{"compound": "Al2GaAs3", "space_group": "P3m1", "method": "GFN1-xTB (tight binding)", "volume per atom [Å³/atom]": 22.4}
{"compound": "rhombohedral BaTiO3", "system": "-0.5% uniaxial strain along [0001]", "method": "vdW-DF-cx", "volume per atom [Å³/atom]": 12.8, "observed": "unstrained BaTiO3 (R3m): volume 12.84 Å³/atom (diffraction)"}
{"compound": "SnZnSeTe", "space_group": "Pm", "system": "-3% biaxial strain in the (001) plane", "method": "r²SCAN", "volume per atom [Å³/atom]": 28.8}
{"compound": "Ti2PdAu", "space_group": "Pmm2", "system": "-0.75% uniaxial strain along [001]", "method": "PET-MAD-S 1.6 (machine-learned potential)", "volume per atom [Å³/atom]": 16.0}
{"compound": "Ruddlesden-Popper Ba2PbO4", "space_group": "I4/mmm", "system": "at 15 GPa", "method": "PBE", "volume per atom [Å³/atom]": 16.2, "observed": "Ba2PbO4 (I4/mmm) at ambient pressure: volume 17.53 Å³/atom (diffraction)"}
{"compound": "GeSi7", "space_group": "R3", "method": "GFN1-xTB (tight binding)", "volume per atom [Å³/atom]": 20.5}
{"compound": "Li3PS4", "space_group": "I-42m", "system": "+1% uniaxial strain along [110]", "method": "PBEsol", "volume per atom [Å³/atom]": 19.2}
{"compound": "InAlO3", "space_group": "I4/mcm", "method": "SevenNet-l3i5 (machine-learned potential)", "volume per atom [Å³/atom]": 10.1}
{"compound": "Sn2SiGe3", "space_group": "Cm", "system": "+0.5% uniaxial strain along [010]", "method": "r²SCAN", "volume per atom [Å³/atom]": 26.1}
{"compound": "Ca3Ga2O5Cl2", "space_group": "I4/mmm", "method": "PBE+D3(BJ)", "volume per atom [Å³/atom]": 14.1}
{"compound": "GeSiO4", "space_group": "I-4", "method": "r²SCAN", "volume per atom [Å³/atom]": 15.3}
{"compound": "Cs2SnGeBr6", "space_group": "P4/m", "system": "+0.8% biaxial strain in the (100) plane", "method": "PBEsol", "volume per atom [Å³/atom]": 35.6}
{"compound": "Na3Fe3GeO8", "space_group": "P2/m", "method": "SevenNet-l3i5 (machine-learned potential)", "volume per atom [Å³/atom]": 11.6}
{"compound": "MgZnO2", "space_group": "R-3m", "method": "PBE", "volume per atom [Å³/atom]": 9.9}
{"compound": "cubic BaZrO3", "space_group": "Pm-3m", "system": "started as Pm-3m", "method": "SevenNet-l3i5 (machine-learned potential)", "volume per atom [Å³/atom]": 15.4, "observed": "volume 14.73 Å³/atom (diffraction)"}
{"compound": "W2F5", "space_group": "Imma", "method": "PBE", "remark": "doubtful: the cells may be in different spin or electronic states, so their differences needn't come from the stated change", "volume per atom [Å³/atom]": 18.3}
{"compound": "TiWCN", "space_group": "R3m", "method": "PBE", "volume per atom [Å³/atom]": 10.2}
{"compound": "Ge5Si9", "space_group": "R3m", "system": "+1.5% uniaxial strain along [0001]", "method": "PET-MAD-S 1.6 (machine-learned potential)", "volume per atom [Å³/atom]": 21.2}
{"compound": "WMoO6", "space_group": "P4/mmm", "method": "PBE", "volume per atom [Å³/atom]": 14.0}
{"compound": "Sc3Al2GaN6", "space_group": "C2/m", "method": "PBEsol", "volume per atom [Å³/atom]": 10.1}
{"compound": "Ni2ZnGe", "space_group": "Fm-3m", "method": "PBEsol", "volume per atom [Å³/atom]": 11.7}
{"compound": "FeO2", "space_group": "Fd-3m", "method": "PBE", "volume per atom [Å³/atom]": 10.6, "observed": "FeO2 (P1): volume 14.21 Å³/atom (diffraction)"}
{"compound": "CaTiO3", "space_group": "R3m", "method": "BLYP", "volume per atom [Å³/atom]": 12.3, "observed": "CaTiO3 (Pnma): volume 11.18 Å³/atom (diffraction)"}
{"compound": "Mg2Co3Pd3C2", "space_group": "P-4m2", "method": "r²SCAN", "remark": "doubtful: a missing or small moment may come from starting with too little spin, or none", "volume per atom [Å³/atom]": 12.3}
{"compound": "Au3Sn", "space_group": "P-6m2", "method": "PBE", "volume per atom [Å³/atom]": 19.8}
{"compound": "C15 CaAl2", "space_group": "Fd-3m", "method": "r²SCAN", "volume per atom [Å³/atom]": 21.2, "observed": "volume 21.49 Å³/atom (diffraction)"}
{"compound": "MgSiNSb", "space_group": "P3m1", "method": "revPBE", "volume per atom [Å³/atom]": 20.9}
{"compound": "MgZn3O4", "space_group": "I-42m", "system": "+1.5% biaxial strain in the (100) plane", "method": "PET-OMat-S (machine-learned potential)", "volume per atom [Å³/atom]": 12.5}
{"compound": "PtNiGe2", "space_group": "Pmc21", "method": "PBE", "volume per atom [Å³/atom]": 15.3}
{"compound": "W5Ta", "space_group": "Cmmm", "method": "PW91", "volume per atom [Å³/atom]": 16.5}
{"compound": "Sc3GaN4", "space_group": "Cmmm", "method": "MACE-MPA-0+D3(BJ) (machine-learned potential)", "volume per atom [Å³/atom]": 10.8}
{"compound": "Ru3Ga4", "space_group": "C2/m", "system": "-1% biaxial strain in the (100) plane", "method": "PET-MAD-S 1.6 (machine-learned potential)", "volume per atom [Å³/atom]": 16.2}